GGA-PBE run on CaMg7Sn4 (P-43m) finished: lowest optical phonon at the zone centre (negative if imaginary) = 56.08 cm⁻¹
PET-OMat-S (machine-learned potential) run on Sr2ZrVO6 (P4/mmm) finished: lowest optical phonon at the zone centre (negative if imaginary) = -282.1 cm⁻¹
GGA-PBEsol run on FePb2TaO6 (Pmma) (remark: not the ground state) finished: density = 9.825 g/cm³, mean distance to the nearest neighbour = 2.101 Å, lattice constant a = 7.863 Å, lattice constant b = 5.645 Å, lattice constant c = 5.690 Å
SevenNet-0 (machine-learned potential) run on RbLuSe2 (R-3m), +2.25% shear strain between [11-20] and [1-100] finished: energy relative to the unstrained cell = 1.031 meV/atom, shear stress = 0.496 GPa
GGA-PBE run on L1₀-ordered AuAg finished: density = 14.21 g/cm³, mean distance to the nearest neighbour = 2.909 Å, lattice constant a = 2.909 Å, lattice constant c = 4.209 Å, mean distance from the Ag site to its 12 nearest neighbours = 2.931 Å
PET-OMat-S (machine-learned potential) run on TiW3 (C2/m) finished: volume = 16.1 Å³ per atom
GW (G0W0 from PBE) run on cubic zinc sulfide, +1.5% shear strain between [001] and [110] finished: computed band gap = 3.35 eV [measured: unstrained ZnS (zinc-blende, F-43m): band gap = 3.67 eV (298 K, direct, optical absorption)]
GGA-PBEsol run on GaCuS2 (P3m1) finished: volume = 16.7 Å³ per atom [measured: GaCuS2 (I-42d): volume = 18.75 Å³/atom (diffraction)]
LAK run on Ni4AgAuSn2 (P4/mmm) finished: density of states within about 0.2 eV of the Fermi level = 0.507 states/eV per atom
GGA-PBE run on Zn4InScO7 (P63/mmc) finished: mean electron effective mass = 0.21 electron masses
r²SCAN run on In2AlP2Sb (P3m1), on the lattice of In2AlAs2Sb finished: mean distance to the nearest neighbour = 2.616 Å, mean distance from the P site to its 4 nearest neighbours = 2.610 Å
PET-MAD-S 1.6 (machine-learned potential) run on Na3Li3As2 (P3m1) finished: elastic constant C44 = 7.26 GPa
MACE-MPA-0 (machine-learned potential) run on cubic calcium zirconate (Pm-3m) finished: lowest optical phonon at the zone centre (negative if imaginary) = -162.3 cm⁻¹
HSE06@PBE run on CdMgCl4, 2D slab finished: computed band gap = 5.48 eV
PET-MAD-S 1.6 (machine-learned potential) run on Ba2CaWSe6 (I4/m) finished: shear modulus (Hill average) = 12.69 GPa, Young's modulus (Hill average) = 35.13 GPa, elastic constant C11 = 69.89 GPa, elastic constant C12 = 38.56 GPa, elastic constant C13 = 37.68 GPa, elastic constant C33 = 91.42 GPa
GGA-PBE run on HfTi2Si2 (I4/mmm), +2.4% biaxial strain in the (110) plane finished: strain normal to the (110) plane = -1.774 %
CHGNet 0.3.0 (machine-learned potential) run on La2FeAlO6 (P4/mmm), at 5 GPa finished: volume = 11.4 Å³ per atom
GGA-PBEsol run on Co3C (tricobalt carbide) (Pnma) finished: formation energy = 0.04 eV per atom [measured: formation enthalpy = 3.95 kcal/mol, or 0.0428 eV/atom (298 K)]
GGA-PBEsol run on TaNb3N4 (C2/m) finished: formation energy = -1.19 eV per atom
GGA-PBEsol run on Cd2SeS (P-4m2), -0.75% biaxial strain in the (001) plane finished: energy relative to the unstrained cell = 0.504 meV/atom, mean in-plane stress, positive in tension = -0.349 GPa
GGA-PBEsol run on Sr2HfTiO6 (P4/mmm), +1.5% uniaxial strain along [110] finished: energy relative to the unstrained cell = 2.645 meV/atom, uniaxial stress, positive in tension = 4.502 GPa
GGA-PBE run on HfSi2GeO8 (P2/m) finished: density = 6.282 g/cm³, mean distance to the nearest neighbour = 1.844 Å, lattice constant a = 4.453 Å, lattice constant b = 2.888 Å, lattice constant c = 8.950 Å, β of the conventional cell = 90.89 °
r²SCAN run on Ga3AlB2N6 (Cm) finished: volume = 9.3 Å³ per atom
LDA run on cubic potassium tantalate, started as R3c finished: volume = 12.3 Å³ per atom [measured: volume = 12.69 Å³/atom (298 K, diffraction)]
PW91 run on Co3NiGeSi3 (R3) finished: density of states within about 0.2 eV of the Fermi level = 0.408 states/eV per atom
PET-OMat-S (machine-learned potential) run on Fe2CoNi (P4/mmm) finished: volume = 11.5 Å³ per atom
HSE run on CdMnCl4, 2D slab finished: largest spin moment on one atom = 4.570 μB
GGA-PBE run on ScNbO4 (scandium niobate) (Cmmm), +2.25% shear strain between [001] and [100] finished: mean electron effective mass = 0.88 electron masses
GGA-PBEsol run on 3C-SiC (F-43m) (remark: without LO-TO splitting) finished: highest zone-center phonon frequency = 786 cm⁻¹ [measured: highest zone-centre phonon = 797.5 cm⁻¹ (3C (zinc blende), 292 K, FTIR reflectance)]
GGA-PBE run on SnPbGe2 (R3m) finished: formation energy = 0.15 eV per atom
GGA-PBEsol run on TaWC (P3m1) (remark: without LO-TO splitting) finished: highest zone-center phonon frequency = 682 cm⁻¹
GGA-PBE run on Sc2InGaO6 (R3), +1% biaxial strain in the (0001) plane finished: mean electron effective mass = 0.43 electron masses